formula  symmetry  case  functional  remark  result  experimental value
triclinic AgAsNP  #1  -  LDA  doubtful: the cells may differ in a second way, such as a distortion that only some of them made, so their differences needn't come from the stated change  density of states N(E) averaged over approximately EF ± 0.4 eV 0.147 states/eV per atom  -
MgZnSeTe  Cc  -  r2SCAN0  -  calculated minimum direct band gap 3.752 eV  -
monoclinic Pt₂Si₂Zn  #12  -  PBEsol  without LO-TO splitting  highest phonon wavenumber at q = 0 (without LO–TO splitting) 447 cm^-1  -
trigonal Ge₂SeTe₃Zn₂  #156  using the Sn₂Zn₂SeTe₃ cell parameters  r2SCANh  -  calculated electronic band gap 0.8 eV  -
hexagonal Co₃Mn  #194  (0001) biaxial strain, ε = +2%  BLYP+SOC  doubtful  density of states N(E) averaged over approximately EF ± 0.2 eV 1.274 states/eV per atom; max. atomic spin moment ms 1.995 μB; magnitude of the largest atomic orbital magnetic moment 0.030 μB  unstrained Co0.75Mn0.25 (alloy, Fm-3m): ordered moment 0.6 μB (for Co, average moment)
tetragonal BaPRu₂Si  #107  -  PBEsol  -  calculated electronic band gap 0.0 eV  -
hexagonal NbPd₆Ta  #187  (112̄0) biaxial strain, ε = -1%  r2SCAN  -  a-axis length 5.477 angstrom; unit-cell parameter c 4.601 angstrom; ρ 12.56 g/cc; average nearest-neighbour interatomic distance 2.723 angstrom; distance from palladium to the closest atom in its first coordination shell 2.718 angstrom; distance from Pd to its farthest first-shell neighbor 2.808 angstrom  -
monoclinic BiKSSe  #8  -  PBEsol  -  calculated electronic band gap 1.2 eV  -